When FeSb2 (space group I4/mcm) (under uniaxial strain of +1% in the [001] direction) is calculated with MACE-MPA-0 (machine-learned potential), the average volume per atom is 19.9 Å³/atom. In the lab, unstrained FeSb2 (Pnnm) shows a volume of 20.32 Å³/atom (diffraction).

When Al2GaScN4 (space group P4mm) is calculated with DFT-PBE, the average volume per atom is 9.7 Å³/atom.

When NbHfC2 (space group Imma) is calculated with DFT-PBE, the average volume per atom is 11.9 Å³/atom.

When In3NAs2 (space group Imm2) (biaxial ε∥ = +1%, (001) plane) is calculated with WC, the average volume per atom is 23.8 Å³/atom.

We ran DFT-PBEsol on NbO2 (space group I41/amd) (+1% uniaxial strain along [110]) and found that its average volume per atom is 11.7 Å³/atom. Measurements on unstrained NbO2 (I41/a) find a volume of 11.72 Å³/atom (diffraction).

We ran PET-MAD-S 1.6 (machine-learned potential) on Mo3W (space group Pmma) and found that its average volume per atom is 15.9 Å³/atom.

When GeSi3 (space group Pmm2) is calculated with Tersoff (force field), the average volume per atom is 20.6 Å³/atom.

We ran DFT-PBE on AlFe2Tb (space group P-3m1) and found that its average volume per atom is 16.5 Å³/atom.

We ran DFT-PBEsol on CdSnO3 (space group C2/m) (+0.8% biaxial strain in the (100) plane) and found that its average volume per atom is 13.9 Å³/atom.

When B2 TiRu (space group Pm-3m) is calculated with DFT-r2SCAN, the average volume per atom is 14.5 Å³/atom. When it is measured, the volume is 14.42 Å³/atom (diffraction).

We ran DFT-PBEsol on L11 NiCu (space group R-3m) (-1.6% uniaxial strain along [1-100]) and found that its average volume per atom is 10.6 Å³/atom.

When CoFe (space group Cmmm) is calculated with DFT-PBE, the average volume per atom is 11.4 Å³/atom. In experiments on CoFe (Pm-3m), the volume is 11.66 Å³/atom (diffraction).

When Sn4Pt (space group Ccce) is calculated with PET-MAD-S 1.6 (machine-learned potential), the average volume per atom is 24.0 Å³/atom. In experiments on it, the volume is 23.39 Å³/atom (diffraction).

We ran PBE+D3(BJ) on NiPS3 (space group C2/m) and found that its average volume per atom is 17.6 Å³/atom.

When Mg2SiO4 (space group Pbam) is calculated with rigid-ion Morse (force field), the average volume per atom is 9.4 Å³/atom. In experiments on Mg2SiO4 (Pnma), the volume is 10.37 Å³/atom (295 K, diffraction).

When Co2La3 (space group R-3) is calculated with DFT-r2SCAN, the average volume per atom is 25.0 Å³/atom.

When TiCaBaO4 (space group I4mm) is calculated with DFT-PBEsol, the average volume per atom is 13.8 Å³/atom.

We ran DFT-PBE on NbWO4 (space group I-4m2) (+0.8% biaxial strain in the (001) plane) and found that its average volume per atom is 11.7 Å³/atom.

We ran PBE+U on Cr4Na3O8 (space group Pmmn) and found that its average volume per atom is 11.5 Å³/atom.

We ran DFT-PBEsol on cubic perovskite ScLaO3 (space group Pm-3m) and found that its average volume per atom is 13.1 Å³/atom. In the lab, ScLaO3 (Pnma) shows a volume of 13.31 Å³/atom (diffraction).

When SnTiBa2O6 (space group P4/mmm) (under uniaxial strain of +2% in the [001] direction) is calculated with DFT-r2SCAN, the average volume per atom is 13.6 Å³/atom.

We ran DFT-PBE on CuAlSiSe4 (space group I-4) (+3% biaxial strain in the (001) plane) and found that its average volume per atom is 24.0 Å³/atom.

When HfSi3CGe3 (space group Pmm2) is calculated with PET-MAD-S 1.6 (machine-learned potential), the average volume per atom is 19.6 Å³/atom.

When AlInN2 (space group P3m1) is calculated with DFT-PBEsol, the average volume per atom is 12.9 Å³/atom.